Task: estimate the GGA-PBE result for Zr$_{3}$NbN$_{4}$ (#65) (+4.5% shear strain between [001] and [100]).
Answer: calculated energy band gap 0.00 eV

Task: estimate the GFN1-xTB (tight binding) result for rhombohedral graphite (carbon) (#166) (started as R-3m (form 1)).
Answer: compression modulus 180 GPa
As measured, C (diamond, Fd-3m) has a bulk modulus of 433 GPa.

Q: What does RPBE give for tantalum(V) oxide (Ta$_{2}$O$_{5}$) (#65) (+3% uniaxial strain along [100])?
A: The min. optical phonon freq. at Γ (imag. as negative) is -74.41 cm⁻¹.

Task: estimate the HSE result for NiMnCl$_{2}$I$_{2}$ (#8) (+2.4% uniaxial strain along [001]).
Answer: largest local magnetic moment (spin contribution) 4.543 μ_B

Task: estimate the GGA-PBE result for ZrCr3N4 (Cmmm) (at 3 GPa).
Answer: first-shell N bond distance (max.) 2.211 angstrom and volume change -1.259 %

Task: estimate the GGA-PBEsol result for AlIn$_{5}$N$_{6}$ (#146).
Answer: calculated direct band gap 0.257 eV

Q: What does r²SCAN give for a 2D sheet of MoSSe (remark: doubtful)?
A: The ionization energy is 6.22 eV.

Q: What does CHGNet 0.3.0 (machine-learned potential) give for Zn$_{4}$Te$_{3}$S (#8) (+2% uniaxial strain along [010])?
A: The energy difference ΔE with respect to the unstrained lattice is 1.072 meV atom⁻¹ and the stress along the uniaxial loading direction (positive for tension) is 0.619 GPa.

Task: estimate the LDA (VWN) result for PbHgSe2 (R-3m).
Answer: average v$_{F}$ 4.937 10⁵ m/s

Task: estimate the DFT-LDA result for cubic BiRb$_{3}$.
Answer: calculated direct band gap 0.387 eV

Task: estimate the GGA-PBEsol result for a 2D sheet of chromium(III) oxychloride (CrOCl).
Answer: electron band mass 0.95 m₀

Q: What does r2SCAN+rVV10 give for GaInS$_{2}$ (#186)?
A: The calculated energy band gap is 1.40 eV.

Task: estimate the rev-vdW-DF2 result for CoAl (#221) (on the lattice of HfCo).
Answer: net spin moment 0.08 μ_B/atom

Task: estimate the GGA-PBEsol result for NiAuSn8 (C222) (+2.4% biaxial strain in the (100) plane, other dimensions held).
Answer: nearest-neighbor distance averaged over all atoms 2.741 angstrom, shortest center-to-vertex distance in the Ni coordination polyhedron 2.710 angstrom and first-shell Ni bond distance (max.) 2.740 angstrom

Task: estimate the PBE+D3(BJ) result for Mo$_{4}$S$_{7}$Se (#6) (+0.75% uniaxial strain along [010]).
Answer: energy difference ΔE with respect to the unstrained lattice 0.561 meV atom⁻¹ and stress along the uniaxial loading direction (positive for tension) 1.534 GPa

Task: estimate the GGA-PBE result for manganese(II) telluride (MnTe) (#194) (at 2 GPa).
Answer: average v$_{F}$ 3.173 10⁵ m/s and largest local magnetic moment (spin contribution) 3.476 μ_B
Experimentally, MnTe (NiAs type, P63/mmc) at ambient pressure has an ordered moment of 5 μB (for Mn).

Task: estimate the DFT-LDA result for Al$_{2}$Ni (#225) (on the lattice of RhAl2).
Answer: net spin moment 0.00 μ_B/atom

Task: estimate the GGA-PBE result for indium monosulfide (InS) (#62).
Answer: average volume per atom 24.2 Å3/atom
Experimentally, it has a volume of 23.28 Å³/atom (diffraction).

Task: estimate the GGA-PBE result for Ga$_{2}$NP (#156) (-2% biaxial strain in the (0001) plane).
Answer: average volume per atom 15.6 Å3/atom

Task: estimate the r²SCAN result for ZnHgSe$_{2}$ (#156) (+1.6% biaxial strain in the (10-10) plane, other dimensions held).
Answer: energy difference ΔE with respect to the unstrained lattice 4.997 meV atom⁻¹ and ⟨σ$_{∥}$⟩ (tension positive) 1.945 GPa

Task: estimate the GGA-PBE result for Au$_{2}$Ti (#139) (+0.8% biaxial strain in the (001) plane).
Answer: electronic DOS in a window of about ±0.2 eV centered on the Fermi energy 0.570 states/eV per atom, average v$_{F}$ 2.154 10⁵ m/s, spin polarization near the Fermi level 40.02 % and largest local magnetic moment (spin contribution) 0.255 μ_B

Q: What does GGA-PBE give for CuAuCl$_{2}$ (#160) (at 1.5 GPa)?
A: The average volume per atom is 21.3 Å3/atom.

Q: What does rev-vdW-DF2 give for a 2D sheet of MoWS$_{2}$Te$_{2}$ (+4.8% biaxial strain in its plane)?
A: The hole effective mass (harmonic mean over directions) is 2.068 m₀, the energy difference ΔE with respect to the unstrained lattice is 55.51 meV atom⁻¹ and the average in-plane stress (tensile positive) is 5.174 N/m.

Q: What does PET-OMat-S (machine-learned potential) give for MoCrS6 (Fm-3m)?
A: The G$_{Hill}$ is 20.53 GPa, the Hill-averaged Young's modulus is 56.54 GPa, the second-order elastic constant C$_{11}$ is 159.6 GPa, the second-order elastic constant C$_{12}$ is 35.13 GPa and the second-order elastic constant C$_{44}$ is 7.55 GPa.

Q: What does GGA-PBEsol give for SnV$_{2}$SiO$_{8}$ (#44) (on the lattice of SnSiGe2O8) (remark: doubtful)?
A: The electronic DOS in a window of about ±0.4 eV centered on the Fermi energy is 0.323 states/eV per atom and the spin polarization near the Fermi level is 96.21 %.

Q: What does GGA-PBE give for In$_{2}$AgPdBa (#107)?
A: The electronic DOS in a window of about ±0.2 eV centered on the Fermi energy is 0.588 states/eV per atom.

Q: What does rSCAN give for V$_{4}$TaSc (#216) (remark: doubtful: it includes the strain energy of another functional's geometry)?
A: The formation energy from the elements is 0.14 eV per atom.

Q: What does r²SCAN give for SnCdCu$_{2}$O$_{4}$ (#107)?
A: The formation energy from the elements is -0.86 eV per atom.

Task: estimate the HSE03 result for Zn$_{3}$CdMg$_{2}$O$_{6}$ (#146).
Answer: calculated direct band gap 2.710 eV

Task: estimate the r²SCAN result for wurtzite BeO (P63mc) (+1.2% biaxial strain in the (0001) plane).
Answer: calculated direct band gap 7.932 eV
As measured, unstrained BeO (wurtzite, P63mc) has a band gap of 10.6 eV.

Q: What does PBEsol0 give for Zn$_{2}$CaP$_{2}$ (#164) (-2% biaxial strain in the (0001) plane)?
A: The calculated direct band gap is 2.738 eV.

Q: What does WC give for In$_{2}$YLaO$_{6}$ (#156)?
A: The calculated direct band gap is 1.581 eV.